Calculated properties

formula	space group	case	theory	remark	ω_max(Γ) [cm⁻¹]	measured
Sc2GeSb2Te7	P-3m1, no. 164	+2% equibiaxial strain in (0001), other strain components zero	rVV10	without LO-TO splitting	209	-
Ta2Nb4C3N3	P3m1	-	DFT (PBEsol)	without LO-TO splitting	735	-
VIr2Zn	P4/mmm, no. 123	-	hybrid DFT (HSE06)	without LO-TO splitting	305	-
SrAl2S4	I422, no. 97	-	PET-OMat-S (machine-learned potential)	without LO-TO splitting	498	-
V2Mn	I4/mmm	-	hybrid DFT (HSE06)	without LO-TO splitting	401	-
ordered InP0.8As0.2	I-4m2, no. 119	-	DFT (r2SCAN)	without LO-TO splitting	330	-
MgCd2S3	P-3m1, no. 164	-	DFT (r2SCAN)	without LO-TO splitting	323	-
Sc2O	P4/nmm, no. 129	-	hybrid DFT (HSE06)	without LO-TO splitting	396	-
ZnZrF6	R-3, no. 148	[0001] axis strained uniaxially by -1.6%	DFT (r2SCAN)	without LO-TO splitting	661	-
tetragonal PtS	-	[100] axis strained uniaxially by -1.5%	DFT (PBEsol)	without LO-TO splitting	479	-
MgAgCl3	R-3, no. 148	+4.5% biaxial strain parallel to (0001)	DFT (r2SCAN)	without LO-TO splitting	265	-
Ir4Fe	R-3m, no. 166	-	DFT (PBEsol)	without LO-TO splitting	285	-
Y3PdCu2	P4/mmm, no. 123	-	HSE12	without LO-TO splitting	166	-
Mn2SiMoC4	P3m1, no. 156	-	DFT (r2SCAN)	without LO-TO splitting	758	-
CaPdNiP2	I-4m2, no. 119	[001] axis strained uniaxially by +1.2%	DFT (PBEsol)	without LO-TO splitting	401	-
ordered Hf0.25Ti0.75GaSb	I4mm, no. 107	-	PET-MAD-S 1.6 (machine-learned potential)	without LO-TO splitting	247	-
SiO2	Cc	-0.8% biaxial strain in the (010) plane	DFT (r2SCAN)	without LO-TO splitting	1253	unstrained SiO2 (rutile (stishovite), P42/mnm): highest zone-centre phonon 967 cm⁻¹ (Raman scattering)
In5Ga2P5As2	R3m, no. 160	-0.75% biaxial strain parallel to (0001)	PET-MAD-S 1.6 (machine-learned potential)	without LO-TO splitting	364	-
CaZr2Ru2	I4/mmm, no. 139	-	DFT (PBEsol)	without LO-TO splitting	234	-
MoPAs	Cmc21, no. 36	-1.5% biaxial strain parallel to (001)	MACE-MPA-0 (machine-learned potential)	without LO-TO splitting	383	-
Cu2InO4	I41/a, no. 88	-	DFT (r2SCAN)	without LO-TO splitting	659	-
V2PdSi2	Immm, no. 71	-	PET-OMAD-S (machine-learned potential)	without LO-TO splitting	525	-
In4Co4BiSb3	P-43m, no. 215	[110] axis strained uniaxially by +2%	DFT (PBEsol)	without LO-TO splitting	200	-
hcp Ru	P63/mmc, no. 194	+2% strain along the [1-100] axis, no transverse cell relaxation	hybrid DFT (HSE06)	without LO-TO splitting	253	-
ε-Ti2N	P42/mnm	-0.75% uniaxial strain along [110]	DFT (PBEsol)	without LO-TO splitting	661	-
CrMoSi4C6	P3m1	-	DFT (r2SCAN)	without LO-TO splitting	813	-
W8NbMo	P-1	-4.5% biaxial strain in the (001) plane, other dimensions held	PET-OMAD-S (machine-learned potential)	without LO-TO splitting	299	-
ordered In0.5Al0.5As0.5Sb0.5	Pmm2, no. 25	[010] axis strained uniaxially by +2.4%	MACE-MPA-0 (machine-learned potential)	without LO-TO splitting	309	-
YPd3P	I4mm, no. 107	-	DFT (r2SCAN)	without LO-TO splitting	400	-
InScCu2O2Te2	P4mm	-	PET-OMat-S (machine-learned potential)	without LO-TO splitting	479	-
SrBiAsO6	P312, no. 149	-1.2% biaxial strain parallel to (0001)	PET-OMAD-S (machine-learned potential)	without LO-TO splitting	640	-
ordered HgS0.25Se0.5Te0.25	R3m, no. 160	-	Stillinger-Weber (force field)	without LO-TO splitting	330	-